crystal	symmetry	measured	functional	result
SrPd3Au2	P6/mmm	-	r2SCAN	density of states within about 0.2 eV of the Fermi level 0.499 states/eV per atom; Drude plasma energy (mean over directions) 4.113 eV; Drude plasma energy (in the basal plane) 3.337 eV; Drude plasma energy (along c) 5.337 eV; resistivity times mean free path, ρλ (mean over directions) 17.89 10⁻¹⁶ Ω m²; resistivity times mean free path, ρλ (in the basal plane) 21.95 10⁻¹⁶ Ω m²
NbZrSe₄	I4̄m2	-	LDA	volume 22.2 Å³/atom
SnNi₂Sb	P6̄m2	-	PET-OMat-S (machine-learned potential)	lowest optical phonon at the zone centre (negative if imaginary) 130.2 cm⁻¹
4H-tin(IV) sulfide	-	SnS2 (P-3m1): thermal conductivity 3.45 W/(m K) (nanostructure, 16 nm, in the basal plane, 295 K, microfabricated thermoelectric measurement platform)	rVV10	lowest optical phonon at the zone centre (negative if imaginary) 28.65 cm⁻¹; mean lattice thermal conductivity at 300 K 7.314 W/(m K); lattice thermal conductivity across the c axis at 300 K 9.973 W/(m K); lattice thermal conductivity along the c axis at 300 K 1.995 W/(m K); mean lattice thermal conductivity at 300 K with a single isotope of each element 7.434 W/(m K)